Simulation summary

We ran DFT (r2SCAN) on the CaCr$_{4}$C$_{4}$(310) surface (I4/m) and found that its surface energy is 1.94 J/m2.
When Ba$_{2}$PbO$_{3}$ (P-1) is calculated with hybrid DFT (HSE06), the calculated band gap is 3.63 eV.
We ran the RPA on the volume (on r²SCAN's orbitals) on U3O8(OH)2 (P-1) and found that its volume by the RPA is 14.21 Å³ per atom. In experiments on it, the volume is 14.16 Å³/atom (diffraction).
When the orthorhombic LaScO$_{3}$(100) surface is calculated with DFT (r2SCAN), the surface energy is 1.24 J/m2.